Computed values

DFT-r2SCAN predicts that B20 CoSi (space group P213) (uniaxial strain ε = +2% along [111]) has a calculated band gap of 0.00 eV.
OFR2 predicts that intermetallic ScAuGa (space group P-6m2) has a reflectance at 589 nm of 50.76 %, a refractive index at 589 nm of 2.765, an extinction coefficient at 589 nm of 2.879, a refractive index at 193 nm of 1.409 and an extinction coefficient at 193 nm of 2.203.
LAK predicts that Pd2PtZn2O8 (space group C2/m) has a calculated band gap of 1.27 eV.
DFT (LDA) predicts that Sr2FeAsO6 (space group I4/m) (ferromagnetically ordered) has a formation energy of -2.33 eV/atom.
PBEsol+DMFT predicts that Ca2CrO4 (space group I4/mmm) (+4.5% shear strain between [110] and [001]) has a calculated band gap of 0.00 eV.
mBEEF gives VP2O6F2 (space group P-3) a net magnetic moment of 0.09 μB/atom.
DFT-PBEsol gives Sc2TlSe (space group R3m) a volume of 22.0 Å³/atom.
DFT-PBEsol gives the cadmium scandium oxide CdSc2O4 (space group Fd-3m) (pressure: 4 GPa) a bulk modulus of 171 GPa.
PBEsol+SOC predicts that D03 Fe3Al (uniaxial strain ε = +0.75% along [110]) has a net magnetic moment of 1.45 μB/atom. Experimentally, unstrained Fe3Al (Fm-3m) has a saturation moment per atom of 1.3 μB.
DD-RSH-CAM gives Y2SSe2 (space group R3m) a calculated smallest direct gap of 3.721 eV.
DFT-HSE06 gives the lithium chromium chloride Li2CrCl4 (space group C2/m) a volume of 20.1 Å³/atom. When Li2CrCl4 (C2/c) is measured, the volume is 20.39 Å³/atom (diffraction).
DFT-HSE06 gives BeSnPSb (space group Cc) a formation energy of -0.14 eV/atom.